Simulation summary

When Mg4SSe2Te (Pm) is calculated with PET-OMat-S (machine-learned potential), the volume is 27.6 Å³ per atom.

When V2ZrMoSi4 (Pmm2, no. 25) is calculated with DFT-PBEsol, the volume is 14.5 Å³ per atom.

We ran PET-OMat-S (machine-learned potential) on GaPdLiF6 (P-31c, no. 163) and found that its volume is 11.9 Å³ per atom.

When ZnMgGeO4 (Imma, no. 74) (uniaxial [100] strain of +1%) is calculated with rigid-ion Morse (force field), the volume is 10.4 Å³ per atom.

We ran DFT-PBEsol on normal spinel manganese gallate (uniaxial [110] strain of +1.5%) and found that its volume is 10.8 Å³ per atom.

When SnAs2P2I2 (R3m, no. 160) is calculated with DFT (LDA), the volume is 24.3 Å³ per atom.

We ran DFT-PBEsol on In5N2P2As (I-4m2, no. 119) (+1% biaxial strain parallel to (001)) and found that its volume is 21.6 Å³ per atom.

We ran PBE+D3(BJ) on Y2S2Se (P-3m1, no. 164) and found that its volume is 32.1 Å³ per atom.

We ran DFT-PBEsol on Co2FeS4 (Fd-3m, no. 227) and found that its volume is 13.7 Å³ per atom.

When MoS2 (R3m) is measured, the volume is 17.73 Å³/atom (diffraction). We ran r2SCAN+rVV10 on 1T-molybdenum disulfide and found that its volume is 17.9 Å³ per atom.

When Sn3Ge2 (P4/mbm, no. 127) (uniaxial [110] strain of +1%) is calculated with SevenNet-l3i5 (machine-learned potential), the volume is 24.6 Å³ per atom.

When gallium tantalate (Cmc21, no. 36) (+2% biaxial strain parallel to (010)) is calculated with PET-OMat-S (machine-learned potential), the volume is 13.2 Å³ per atom.